Simulation summary

formula	space group	system	observed	method	remark	result
ordered AlP0.5Sb0.5	#160	neutral aluminum vacancy (next to 3 P and 1 Sb), 72-site supercell, all Δμ = 0 relative to the elemental phases	-	HSE06	doubtful: it includes the strain energy of another functional's geometry	formation energy E_f 3.49 eV
ordered In0.6Al0.4As0.8Sb0.2	#44	-	-	PBEsol	-	lowest Γ-point phonon frequency excluding acoustic modes (imaginary reported as negative) 38.82 1/cm
Cd2Mn3O8 (110)	#12	10.0 Å thick film	-	HSE06	not the ground state	magnetic moment per atom 0.69 μB/atom
Ac2La4O8IBr	I4/mmm	-	-	r2SCAN	-	hole eff. mass (directional harmonic avg.) 1.760 m_0; ΔE_mix vs. P4/mmm AcLa2O4I and P4/mmm AcLa2O4Br 0.793 meV/atom
ordered MoS0.5SeTe0.5	#8	freestanding sheet, 4 layers thick	-	PET-OMAD-S+D3(BJ) (machine-learned potential)	-	cleavage energy Ecl 0.90 J/m²
Y5Co2Si	#69	substitutional copper impurity at the cobalt site (site 1 of 2), 1/8 substitution	-	MACE-MPA-0 (machine-learned potential)	-	substitutional energy 0.07 eV
ZrSn2Se6	#162	freestanding sheet, 1L nanosheet	-	SOGGA	-	IP 6.02 eV
CaCuO2	Cmmm	-	-	PBEsol	-	D(E) averaged from about 0.4 eV below to about 0.4 eV above EF 0.337 states/eV per atom
Cu3N	#221	substitutional hafnium impurity at the copper site, 1/24 substitution	-	PBEsol	doubtful	substitutional energy -0.45 eV
Cu2Ge	P4/nmm	-	-	LDA	doubtful: it includes the strain energy of another functional's geometry	heat of formation 0.04 eV atom⁻¹
ordered InP0.875Sb0.125	#160	neutral antimony-on-phosphorus antisite (site 2 of 7), 48-site supercell, all Δμ = 0 relative to the elemental phases	-	r2SCAN+rVV10	doubtful: it includes the strain energy of another functional's geometry	formation energy E_f 0.49 eV
Sc3ZrSb2	#115	neutral antimony-on-scandium antisite (5-fold site), 24 atoms/cell	-	MVS	-	D(E) averaged from about 0.4 eV below to about 0.4 eV above EF 0.766 states/eV per atom
ZrP2O6F2	#147	neutral fluorine vacancy, 33-site supercell, all Δμ = 0 relative to the elemental phases	-	r2SCAN+D3(BJ)	-	formation energy E_f 5.42 eV
Li2MgCoN2	#160	-	-	r2SCAN	not the ground state	arithmetic mean of the Voigt and Reuss shear moduli 83.95 GPa; modulus of elasticity (Hill average) 203.9 GPa; elastic stiffness c11 230.2 GPa; elastic stiffness c12 57.76 GPa; elastic stiffness c13 70.14 GPa; elastic stiffness c33 213.1 GPa
MgVO3	#63	-	-	BEEF-vdW	-	largest atomic spin magnetic moment 0.998 μB
Co2PdNi6 (001)	#12	21.3 Å thick film	-	PBEsol	-	work function 4.64 eV
CuAlTe2	#6	-	-	r2SCAN+D3(BJ)+SOC	-	heat of formation -0.32 eV atom⁻¹
rutile SnO2	-	-	volume = 11.91 Å³/atom (diffraction)	rigid-ion Morse (force field)	-	cell volume per atom 12.0 Å3/atom
Li2HfCl6	-	substitutional selenium impurity at the chlorine site in a sheet, 1/24 substitution	-	PET-OMat-S+D3(BJ) (machine-learned potential)	-	substitutional energy 3.14 eV
FePt2Ni2 (11-20)	#160	6.6 Å thick film	-	optB88-vdW	-	magnetic moment per atom 1.02 μB/atom
NaLiWO4	#146	-	-	MACE-MPA-0 (machine-learned potential)	-	arithmetic mean of the Voigt and Reuss shear moduli 7.80 GPa; modulus of elasticity (Hill average) 21.70 GPa; Γ-point frequency of the computational cell's topmost phonon branch 889.8 1/cm; ΔE_mix vs. R-3 Li2WO4 and R-3 Na2WO4 3.660 meV/atom; Hill-averaged Poisson ratio 0.392; longitudinal wave speed cL in a polycrystal 3.338 km/s
ordered HfAs0.5P0.5 (11-20)	#194	9.2 Å thick film	-	PBEsol	-	calculated band gap 0.00 eV
Hf3Nb2C3N2	-	(110) slab, approximately 9 Å thick, indexed in the ordered unit cell, with B on the outermost C sites	-	r2SCAN	doubtful	work function 3.80 eV
Ba2NiP (11-20)	#160	6.1 Å thick film	-	r2SCAN	-	work function 2.06 eV